Calculated properties

formula & symmetry & theory & calculated largest spacing between adjacent energy levels near the Fermi level [eV] & calculated energy separation between the highest filled and lowest empty states [eV] & measured \\
\hline
magnesium peroxide & Pa$\bar{3}$ & RS-DDH & 8.412 & 8.412 & MgO2 (Pa-3): optical gap = 4.41 eV (nanostructure, UV-Vis absorption) \\